1. K2LiAgTiS4 (space group P1): r²SCAN+rVV10 (remark: doubtful: the gap is so narrow that the bands may be inverted) directionally averaged hole effective mass (harmonic mean) 2.843 m_e
2. 9R-BaRuO3 (space group R-3m), substitutional Cd on the Ru site (site 2 of 2), site fraction 1/6: DFT (r2SCAN) substitution energy 1.25 eV
3. TiNb4Ge3 (space group I4/mcm): HSE12s electronic DOS in a window of about ±0.4 eV centered on the Fermi energy 0.492 states/eV per atom
4. SnPb2O4 (space group P1): hybrid DFT (HSE06) calculated electronic band gap 2.85 eV
5. FeAl6Ge2 (space group P-62m), (10-10) facet, 5.8 Å thick film: WC calculated electronic band gap 0.00 eV
6. Al16P10SiAs5 (space group P1), near configuration: DFT (PBEsol) calculated occupied-unoccupied gap 0.909 eV
7. ordered In0.25Al0.75P0.25As0.75 (space group P3m1), neutral H at an interstitial site, 48-atom host supercell: DFT (r2SCAN) calculated widest DOS gap near the Fermi level E_F 0.688 eV, calculated occupied-unoccupied gap 0.374 eV
8. ordered Cd0.4Zn0.6Se (space group I-4m2), substitutional Au on the Zn site (site 1 of 2), site fraction 1/9: DFT (r2SCAN) unit-cell parameter a 4.161 Å, unit-cell edge length c 29.14 Å, mean distance between the dopant and its 4 nearest neighbours 2.578 Å, per-atom volume change ΔV/V_0 0.757 %
9. ordered Sn0.8Ge0.2Se2 (space group P-3m1), substitutional In on the Sn site (site 2 of 2), site fraction 1/12: DFT (r2SCAN) (remark: doubtful: it includes the strain energy of another functional's geometry) substitution energy 0.36 eV
10. Fe2TlSe2 (space group I4/mmm), substitutional Zn on the Fe site, site fraction 1/10: hybrid DFT (HSE06) total spin moment per cell 31 μB, largest single-site spin moment (m_max) 3.394 μB
11. TiTaNb2C3 (space group R3m): AM05 electronic DOS in a window of about ±0.4 eV centered on the Fermi energy 0.465 states/eV per atom
12. Na5CuO2S (space group P4/mmm), Mg substituting for Cu, 1 in 4: vdW-DF2 total spin moment per cell 0.926 μB, largest single-site spin moment (m_max) 0.042 μB
13. Rb2HfClBr5 (space group I4mm), substitutional Se on the Br site (5-fold site), site fraction 1/20: DFT (r2SCAN) total spin moment per cell 1 μB, largest single-site spin moment (m_max) 0.577 μB
14. VGe2 (space group P6222), (11-20) facet, 8.7 Å thick film: DFT (r2SCAN) E_surf 1.30 J/m2
15. TaNbMnB4 (space group Imm2), (010) surface, 8.0 Å film: DFT (r2SCAN) (remark: doubtful) WF 4.83 eV
16. TaRuCu2 (space group I4/mmm), substitutional Mo on the Ru site, site fraction 1/9: DFT (PBEsol) substitution energy 1.17 eV
17. γ′-Ni3Al (space group Pm-3m): DFT (r2SCAN) electronic DOS in a window of about ±0.4 eV centered on the Fermi energy 0.619 states/eV per atom, spin polarization near E_F -50.73 %, largest single-site spin moment (m_max) 0.326 μB; vs measured: ordered moment 0.075 μB (cubic Cu3Au type (L1_2), for Ni, magnetisation)
18. Hf2Co12Si7 (space group P-6), neutral Hf vacancy (18-fold site), pure-element reservoirs, 42-atom supercell: DFT (PBEsol) (remark: doubtful) formation enthalpy 4.58 eV
19. CaAl2O4 (space group P21/m), substitutional Rh on the Ca site, site fraction 1/4: HISS calculated widest DOS gap near the Fermi level E_F 4.763 eV, calculated occupied-unoccupied gap 4.763 eV, total spin moment per cell 3 μB, largest single-site spin moment (m_max) 2.437 μB
20. V3Pd2 (space group I4/mmm), neutral Pd vacancy, 25-site supercell, μ_V at the V-rich limit: AM05 (remark: doubtful: it includes the strain energy of another functional's geometry) formation enthalpy 1.79 eV
21. W3Si5C8 (space group Pm): DFT (r2SCAN) (remark: doubtful: the cell's symmetry or starting geometry may have kept it from a lower structure) electronic DOS in a window of about ±0.4 eV centered on the Fermi energy 0.332 states/eV per atom
22. V2AlN (space group P63/mmc), (11-20) surface, 7.1 Å film: hybrid DFT (HSE06) WF 3.74 eV
23. SiSn (space group Fmmm): DFT (r2SCAN) electronic DOS in a window of about ±0.4 eV centered on the Fermi energy 0.101 states/eV per atom
24. Ti5NbCo6 (space group C2/m), substitutional Cu on the Co site (next to 5 Co, 2 Nb and 6 Ti), site fraction 1/12: PET-OMat-S (machine-learned potential) substitution energy 0.66 eV